We ran r2SCAN+D3(BJ)-ATM on calcium stannate (Cmcm) (remark: without LO-TO splitting) and found that its top optical phonon is 701 cm-1.
When Pd₆AgAu₃Sb₂ (Cm) is calculated with r²SCAN (remark: doubtful: it relaxed to a cell whose proportions differ from the given one's by over 8%; without LO-TO splitting), the top optical phonon is 183 cm-1.
When BaPdCdGa (R3m) (+2% uniaxial strain along [0001], other dimensions held) is calculated with PET-OMAD-S (machine-learned potential) (remark: without LO-TO splitting), the top optical phonon is 174 cm-1.
We ran r²SCAN on HfZrAu₈ (P4/m) (remark: without LO-TO splitting) and found that its top optical phonon is 176 cm-1.
When GeCu₂O₄ (C2/c) (-1.2% uniaxial strain along [100]) is calculated with HSE (remark: without LO-TO splitting), the top optical phonon is 824 cm-1.
We ran PET-OMat-S+D3(BJ) (machine-learned potential) on ZrSn₂S₃Se₃ (P3m1) (-0.5% biaxial strain in the (0001) plane) (remark: without LO-TO splitting) and found that its top optical phonon is 327 cm-1.
We ran rVV10 on β-selenium dioxide (+0.8% biaxial strain in the (001) plane) (remark: without LO-TO splitting) and found that its top optical phonon is 857 cm-1.
When CaMgVI₆ (P312) (+1% biaxial strain in the (0001) plane) is calculated with rVV10 (remark: without LO-TO splitting), the top optical phonon is 212 cm-1.
We ran GGA-PBEsol on LaScAl2 (P4/mmm) (remark: without LO-TO splitting) and found that its top optical phonon is 256 cm-1.
We ran GGA-PBEsol on Ba₂HfTiRh₂As₄ (C222) (on the lattice of Ba2HfTiRh2P4) (remark: without LO-TO splitting) and found that its top optical phonon is 315 cm-1.
We ran GGA-PBEsol on CaNiPd (Imma) (remark: without LO-TO splitting) and found that its top optical phonon is 257 cm-1.
When LaYS₂ (R3m) is calculated with PET-OMat-S (machine-learned potential) (remark: without LO-TO splitting), the top optical phonon is 289 cm-1.
We ran r²SCAN on GaAlS3 (R3c) (remark: without LO-TO splitting) and found that its top optical phonon is 394 cm-1.
We ran GGA-PBEsol on LiSr₂AuO₄ (P4/mmm) (remark: without LO-TO splitting) and found that its top optical phonon is 626 cm-1.
When silica (P2₁/c) is calculated with GGA-PBEsol (remark: without LO-TO splitting), the top optical phonon is 1189 cm-1. When SiO2 (P42/mnm) is measured, the highest zone-centre phonon is 966.2 cm⁻¹ (Raman).
We ran EAM (force field) on Ta₃Fe (P4/mmm) (remark: doubtful: it relaxed to a cell whose proportions differ from the given one's by over 8%; without LO-TO splitting) and found that its top optical phonon is 201 cm-1.
We ran HSE on Ba₂Nb₂O₇ (C2/m) (at 8 GPa) (remark: without LO-TO splitting) and found that its top optical phonon is 901 cm-1.
We ran PET-OMAD-S (machine-learned potential) on RbAlPH (P6₃mc) (+1.5% biaxial strain in the (0001) plane) (remark: without LO-TO splitting) and found that its top optical phonon is 1646 cm-1.
When In₄GaAsSb₄ (Imm2) (+2.4% biaxial strain in the (001) plane) is calculated with GGA-PBEsol (remark: without LO-TO splitting), the top optical phonon is 197 cm-1.
When SnSi₃O₈ (P2/m) is calculated with GGA-PBEsol (remark: without LO-TO splitting), the top optical phonon is 917 cm-1.
When Sc2N (R-3m) is calculated with PET-OMat-S (machine-learned potential) (remark: without LO-TO splitting), the top optical phonon is 464 cm-1.
We ran PET-MAD-S 1.6 (machine-learned potential) on Cu₂CdGeSSe₃ (Cm) (remark: without LO-TO splitting) and found that its top optical phonon is 317 cm-1.
We ran GGA-PBEsol on InAgSe2 (P2/m) (remark: without LO-TO splitting) and found that its top optical phonon is 208 cm-1. Measurements on InAgSe2 (I-42d) find a highest zone-centre phonon of 219 cm⁻¹ (single crystal, polarised far-infrared reflectivity at room temperature).
When B₄P₃N (Imm2) (+1% biaxial strain in the (010) plane) is calculated with rVV10 (remark: without LO-TO splitting), the top optical phonon is 1078 cm-1.